| Crystal | Space group | Case | expt. | Theory | Result |
|---|---|---|---|---|---|
| CoNiGeSi | Pmc2₁ | -3% uniaxial strain parallel to [100] | - | DFT-PBEsol | unit cell dimension a 3.130 angstrom; cell length b 5.868 angstrom; unit cell dimension c 5.295 angstrom; ρ 7.457 g/cm3; average nearest-neighbor distance ⟨d_NN⟩ 2.283 angstrom; d_min(Co–first shell) 2.293 angstrom |
| GaAl₃N₄ | Pm | shear strain of +2.4% between the [100] and [010] directions | - | DFT-r2SCAN | harmonic mean of the directional hole effective masses 0.797 m0; ΔE vs. the undeformed cell 2.193 meV per atom; shear stress σ_s 2.737 GPa |
| Co₃PdMn₂ | P3m1 | shear strain of +2.25% between the [0001] and [112̄0] directions | - | DFT-PBEsol | average nearest-neighbor distance ⟨d_NN⟩ 2.415 angstrom; d_min(Pd–first shell) 2.515 angstrom; d_max from Pd to its first coordination shell 2.666 angstrom |
| Mg₃NiBi | P4₂/mnm | - | - | DFT-PBE | largest single-site spin moment (m_max) 0.000 μ_B |
| Pb₂SnTi₃O₉ | P3̄m1 | - | - | r2SCAN+rVV10 | ΔE_f -2.53 eV atom⁻¹ |
| MgZnO₂ | R3̄m | -0.5% (0001) biaxial strain | MgZnO2 (alloy, P63mc): band gap = 4.5 eV (film) | HSE06@PBE | calculated smallest valence-to-conduction band gap at the same k-point 5.193 eV |
| InGaS₃ | R32 | +1.6% (0001) biaxial strain | - | SevenNet-l3i5 (machine-learned potential) | ΔE vs. the undeformed cell 5.119 meV per atom; average in-plane stress (tensile positive) 2.386 GPa |
| CdZnCl₄ | I4̄ | -1.5% (100) biaxial strain | - | DFT-PBEsol | electron band mass 0.45 m0 |